Simulation summary

- HfSSe (space group #156), ε_[11-20] = +1%, uniaxial: GW (G0W0 from PBE) calculated bandgap 1.32 eV
- Si2GeO6 (space group C2): WC calculated bandgap 4.54 eV
- InAl2BN4 (space group Cm): PBE0@PBE calculated bandgap 3.66 eV
- Li3NbO4 (space group #62), using the Li3VO4 cell parameters: r2SCAN calculated bandgap 5.83 eV
- TaNbCo4 (space group #164), +2% isotropic strain within the (0001) plane: WC calculated bandgap 0.00 eV
- BeZnS2 (space group #156), -3% isotropic strain within the (0001) plane: GLLB-SC calculated bandgap 4.47 eV
- CdZn2SeTe2 (space group #8), under biaxial strain of +2.4% in the (010) plane, other dimensions fixed: PBE0@PBE calculated bandgap 1.90 eV
- HfTiO4 (space group P-4m2), on the lattice of HfSnO4: GW (G0W0 from PBE) calculated bandgap 3.55 eV; vs lab value: HfTiO4 (orthorhombic, Pbcn): optical gap 3.42 eV (film, as deposited, indirect allowed transition, XPS Hf:Ti 0.48:0.52, optical absorption)
- B1 ZnO: PBE0@PBE calculated bandgap 3.42 eV; vs lab value: ZnO (P63mc): band gap 3.37 eV (300 K)
- InAuO (space group #67), under an applied pressure of 9 GPa: PBEsol calculated bandgap 0.00 eV
- CrMoO6, free-standing 2D crystal: HSEsol (remark: doubtful: the run may have ended in a false, metastable or unconverged electronic or spin state) calculated bandgap 2.17 eV
- In4Te2SeS (space group #156), +4.5% isotropic strain within the (0001) plane: HSE06@PBE calculated bandgap 0.00 eV
- ZrTa2C3 (space group #164), under biaxial strain of +3.6% in the (0001) plane, other dimensions fixed: PBEsol calculated bandgap 0.00 eV
- NbTaRuCo5 (space group #25), under an applied pressure of 7.5 GPa: LAK calculated bandgap 0.00 eV
- VCo2NiSi2 (space group #26), +0.8% isotropic strain within the (001) plane: LDA calculated bandgap 0.00 eV
- NiTa2P3F3 (space group Cm): LDA (remark: doubtful: the gap is so narrow that the bands may be crossed or inverted) calculated bandgap 0.13 eV
- InB5N2Sb4 (space group #156): PBEsol calculated bandgap 0.00 eV
- In2Sc3Al3N8 (space group #8): PBE calculated bandgap 1.90 eV
- α-quartz SiO2: HSE03 calculated bandgap 7.22 eV; vs lab value: band gap 9.0 eV (quartz, approximate)
- Ta2O5 (space group #65), under an applied pressure of 5 GPa: HSE06@PBE calculated bandgap 4.01 eV; vs lab value: Ta2O5 (phase not stated) at ambient pressure: band gap 4.0 eV (approximate)
- Nb4MnC2S4 (space group #10): PBEsol calculated bandgap 0.00 eV
- CdI2, free-standing 2D crystal: PBEsol+D3 calculated bandgap 2.39 eV
- K6Si2O7 (space group P21/c): PBE calculated bandgap 3.50 eV
- rhombohedral Al4C3 (space group R-3m), -0.8% biaxial strain in the (0001) plane: HSE06@PBE calculated bandgap 2.26 eV; vs lab value: unstrained Al4C3 (R-3m): band gap 2.3 eV (single crystal, optical absorption)
- NaMgAs (space group P4/nmm): PBE+D3(BJ) calculated bandgap 1.15 eV
- CoPd (space group #156), +1% isotropic strain within the (11-20) plane: PBE calculated bandgap 0.00 eV; vs lab value: unstrained Pd0.5Co0.5 (alloy): band gap 0 eV (metallic, no gap)
- GeSb2Se4, sheet, +2% uniaxial strain in its plane, at right angles to a shortest lattice vector, other dimensions held: LDA calculated bandgap 0.00 eV
- MoCrO5S (space group Pm): PBE+D3(BJ) calculated bandgap 1.18 eV
- K4ZnAsP (space group R3m), -1.5% uniaxial strain along [11-20]: MS2 calculated bandgap 1.18 eV
- cubic SrTiO3 (space group Pm-3m): GW (G0W0 from LDA) calculated bandgap 3.47 eV; vs lab value: band gap 3.2 eV (bulk)
- Zn2Sn2S3Se (space group Pm): PBEsol calculated bandgap 0.00 eV
- Sr3AlNbO7 (space group #107): PBEsol calculated bandgap 0.15 eV